Calculated properties

Compound	Symmetry	Method	Remark	Result	lab value
MnGeF8	Imm2	r²SCAN	-	maximum atomic magnetic moment μ_max 2.29 μB; volume magnetization μ_0M 0.00 T; energy of the lowest non-ferromagnetic order relative to the ferromagnetic state -1 meV per magnetic atom	-
LiLaTc2O6	R32	r²SCAN	-	maximum atomic magnetic moment μ_max 1.48 μB; volume magnetization μ_0M 0.00 T; energy of the lowest non-ferromagnetic order relative to the ferromagnetic state -297 meV per magnetic atom	-
BaLaMgRuO6	Pc	r²SCAN	-	maximum atomic magnetic moment μ_max 1.53 μB; volume magnetization μ_0M 0.00 T; energy of the lowest non-ferromagnetic order relative to the ferromagnetic state -31 meV per magnetic atom	-
Ca2CuFeO3S	P4/nmm	r²SCAN	-	maximum atomic magnetic moment μ_max 3.59 μB; volume magnetization μ_0M 0.00 T; energy of the lowest non-ferromagnetic order relative to the ferromagnetic state -283 meV per magnetic atom	Ca2CuFeO3S (P-42m): ordered moment 3.78 μB (for Fe, 8 K, neutron powder diffraction)
Mn3Fe2O6	C2/m	r²SCAN+U	-	maximum atomic magnetic moment μ_max 4.09 μB; volume magnetization μ_0M 0.48 T; energy of the lowest non-ferromagnetic order relative to the ferromagnetic state -151 meV per magnetic atom	-
CrAsTe3	R3m	r²SCAN+rVV10	-	maximum atomic magnetic moment μ_max 3.20 μB; volume magnetization μ_0M 0.00 T; energy of the lowest non-ferromagnetic order relative to the ferromagnetic state -4 meV per magnetic atom	-
Zr3Cr4Ge4	I4/mmm	GGA-PBEsol	-	maximum atomic magnetic moment μ_max 1.66 μB; volume magnetization μ_0M 0.00 T; magnitude of the spin polarization at the Fermi level 0.0 %; energy of the lowest non-ferromagnetic order relative to the ferromagnetic state -80 meV per magnetic atom	-
CuV3S6	R3	r²SCAN	-	maximum atomic magnetic moment μ_max 1.33 μB; volume magnetization μ_0M 0.26 T; magnitude of the spin polarization at the Fermi level 100 %; energy of the lowest non-ferromagnetic order relative to the ferromagnetic state 6 meV per magnetic atom	-
Ca3CrN3	Cmcm	GGA-PBE	-	maximum atomic magnetic moment μ_max 0.56 μB; volume magnetization μ_0M 0.00 T; magnitude of the spin polarization at the Fermi level 0.0 %; energy of the lowest non-ferromagnetic order relative to the ferromagnetic state -19 meV per magnetic atom	-
CsPdF3	P6_3/mmc	GGA-PBE	-	maximum atomic magnetic moment μ_max 1.32 μB; volume magnetization μ_0M 0.00 T; energy of the lowest non-ferromagnetic order relative to the ferromagnetic state -1 meV per magnetic atom	-
Mn4GeSb3	P63/mmc	r²SCAN	-	maximum atomic magnetic moment μ_max 3.80 μB; volume magnetization μ_0M 1.02 T; magnitude of the spin polarization at the Fermi level 14 %; energy of the lowest non-ferromagnetic order relative to the ferromagnetic state 85 meV per magnetic atom	-
MnTaO4	P-1	r²SCAN+U	-	maximum atomic magnetic moment μ_max 3.33 μB; volume magnetization μ_0M 0.00 T; energy of the lowest non-ferromagnetic order relative to the ferromagnetic state -14.9 meV per magnetic atom	-
K2MnVBr6	P2_1/c	r²SCAN+U	-	maximum atomic magnetic moment μ_max 4.57 μB; volume magnetization μ_0M 0.32 T; energy of the lowest non-ferromagnetic order relative to the ferromagnetic state 2 meV per magnetic atom	-
MnWCl5	P-6	r²SCAN+U	-	maximum atomic magnetic moment μ_max 4.38 μB; volume magnetization μ_0M 0.43 T	-
Mn2(CO3)(SO3)	R3	r²SCAN+U	-	maximum atomic magnetic moment μ_max 4.35 μB; volume magnetization μ_0M 0.00 T; energy of the lowest non-ferromagnetic order relative to the ferromagnetic state -12.8 meV per magnetic atom	-
YbYGa4	P6/mmm	r²SCAN	-	maximum atomic magnetic moment μ_max 0.18 μB; volume magnetization μ_0M 0.02 T; magnitude of the spin polarization at the Fermi level 54 %; energy of the lowest non-ferromagnetic order relative to the ferromagnetic state 0.0 meV per magnetic atom	-
CaTiFe4P4	Amm2	r²SCAN+rVV10	-	maximum atomic magnetic moment μ_max 1.86 μB; volume magnetization μ_0M 0.05 T; magnitude of the spin polarization at the Fermi level 3 %; energy of the lowest non-ferromagnetic order relative to the ferromagnetic state -61.6 meV per magnetic atom	-
Li3Cr2O5	C2/m	r²SCAN+U	the magnetic order is undecided	maximum atomic magnetic moment μ_max 2.14 μB; volume magnetization μ_0M 0.68 T; magnitude of the spin polarization at the Fermi level 100 %; energy of the lowest non-ferromagnetic order relative to the ferromagnetic state 3 meV per magnetic atom	-
Cr4Ge2O9	R32	r²SCAN+U	-	maximum atomic magnetic moment μ_max 2.42 μB; volume magnetization μ_0M 0.00 T; energy of the lowest non-ferromagnetic order relative to the ferromagnetic state -78 meV per magnetic atom	-
CuMnFeTe3	Imm2	r²SCAN	-	maximum atomic magnetic moment μ_max 4.27 μB; volume magnetization μ_0M 0.00 T; energy of the lowest non-ferromagnetic order relative to the ferromagnetic state -132 meV per magnetic atom	-
CdMn3S4	Pmn21	r²SCAN+rVV10	the magnetic order is undecided	maximum atomic magnetic moment μ_max 4.18 μB; volume magnetization μ_0M 0.00 T; energy of the lowest non-ferromagnetic order relative to the ferromagnetic state -131 meV per magnetic atom	-
Li3Cr4F12	R-3	r²SCAN+U	-	maximum atomic magnetic moment μ_max 3.14 μB; volume magnetization μ_0M 0.78 T; energy of the lowest non-ferromagnetic order relative to the ferromagnetic state 7 meV per magnetic atom	-
Mn2FeIr5B2	P4/mbm	r²SCAN	-	maximum atomic magnetic moment μ_max 4.04 μB; volume magnetization μ_0M 0.00 T; magnitude of the spin polarization at the Fermi level 0.0 %; energy of the lowest non-ferromagnetic order relative to the ferromagnetic state -20 meV per magnetic atom	-
ThVO4	I4_1/amd	r²SCAN	-	maximum atomic magnetic moment μ_max 0.70 μB; volume magnetization μ_0M 0.00 T; energy of the lowest non-ferromagnetic order relative to the ferromagnetic state -5 meV per magnetic atom	-
Cr2Mn2Ge2C	I4/mmm	r²SCAN+rVV10	-	maximum atomic magnetic moment μ_max 3.59 μB; volume magnetization μ_0M 0.00 T; magnitude of the spin polarization at the Fermi level 0.0 %; energy of the lowest non-ferromagnetic order relative to the ferromagnetic state -42 meV per magnetic atom	-
V5S8 (pentavanadium octasulfide)	C2/m	r²SCAN	-	maximum atomic magnetic moment μ_max 1.77 μB; volume magnetization μ_0M 0.00 T; energy of the lowest non-ferromagnetic order relative to the ferromagnetic state -3 meV per magnetic atom	ordered moment 1.5 μB (for V, neutron diffraction)
LiMnFe2O4	I-4m2	r²SCAN	-	maximum atomic magnetic moment μ_max 3.98 μB; volume magnetization μ_0M 0.00 T; magnitude of the spin polarization at the Fermi level 0.0 %; energy of the lowest non-ferromagnetic order relative to the ferromagnetic state -35.7 meV per magnetic atom	-
CeNi2Al5	Immm	r²SCAN	-	maximum atomic magnetic moment μ_max 0.90 μB; volume magnetization μ_0M 0.00 T; magnitude of the spin polarization at the Fermi level 0.0 %; energy of the lowest non-ferromagnetic order relative to the ferromagnetic state -7 meV per magnetic atom	-
Fe2O(AsO4)	Cc	GGA-PBEsol	-	maximum atomic magnetic moment μ_max 3.33 μB; volume magnetization μ_0M 0.00 T; energy of the lowest non-ferromagnetic order relative to the ferromagnetic state -158 meV per magnetic atom	-
W2HI2Br3	C2/m	r²SCAN+U+rVV10	-	maximum atomic magnetic moment μ_max 1.99 μB; volume magnetization μ_0M 0.00 T	-
SrIr3Cu2	P6/mmm	r²SCAN	-	maximum atomic magnetic moment μ_max 0.42 μB; volume magnetization μ_0M 0.00 T; magnitude of the spin polarization at the Fermi level 0.0 %; energy of the lowest non-ferromagnetic order relative to the ferromagnetic state -9 meV per magnetic atom	-
GdScTl	P6_3/mmc	r²SCAN	-	maximum atomic magnetic moment μ_max 7.22 μB; volume magnetization μ_0M 1.18 T; magnitude of the spin polarization at the Fermi level 89 %; energy of the lowest non-ferromagnetic order relative to the ferromagnetic state 6 meV per magnetic atom	-